First-principles data

Calculations on Bi$_2$PrZn$_3$ (P$\bar{3}$m1) (under biaxial strain of +3.6% in the (0001) plane) with GGA-PBEsol yield a net moment of 0.41 μB per atom.
With rVV10, we obtain for VZrS$_2$Se$_2$ (P$\bar{6}$m2) a net moment of 0.18 μB per atom.
With GGA-PBEsol, we obtain for InAgAuCo (I$\bar{4}$m2) (6 GPa) a net moment of 0.00 μB per atom.
Calculations on Mn3Al5 (P4/mmm) with GGA-PBEsol yield a net moment of 0.47 μB per atom.
Experiment gives AlFe2B2 (Cmmm) a net moment of 0.48 μB/atom (at 2 K, by magnetometry, on a single crystal). With r2SCAN+SOC, we obtain for AlFe$_2$B$_2$ MAB phase a net moment of 0.60 μB per atom.
Calculations on CuCo$_2$Ca$_2$ (Immm) (up-up-down spin configuration) with N12 yield a net moment of 0.09 μB per atom.
Calculations on MnCu$_2$GeS$_4$ (I$\bar{4}$2m) (under biaxial strain of +2% in the (001) plane) with sX-LDA yield a net moment of 0.62 μB per atom.
With BEEF-vdW, we obtain for AlMn$_2$WB$_4$ (Pmmm) a net moment of 0.34 μB per atom.
With GGA-PBEsol, we obtain for MnNaSb$_2$ (P4/nmm) a net moment of 0.00 μB per atom.
With HSE, we obtain for VInCsCl$_6$ (P312) (↑↑↓↓ spin order) a net moment of 0.00 μB per atom.
With r²SCAN, we obtain for RhCr$_5$ (P4/mmm) (remark: doubtful) a net moment of 0.53 μB per atom.
With r²SCAN, we obtain for WCo (Pm$\bar{3}$m) (in the unit cell of CoFe) a net moment of 1.07 μB per atom.
With r²SCAN, we obtain for Al$_2$PdNi$_5$ (I4/mmm) a net moment of 0.22 μB per atom.
With optB86b-vdW+SOC, we obtain for FeMnRb$_2$C$_6$N$_6$ (Fm$\bar{3}$m) a net moment of 0.06 μB per atom.
With MS1, we obtain for CoMn (Pm$\bar{3}$m) (uniaxial strain ∥ [001]: +4.5%) a net moment of 2.05 μB per atom.
With r2SCAN+rVV10, we obtain for InAl$_2$Co$_4$Mn (Pmmm) (remark: doubtful) a net moment of 0.61 μB per atom.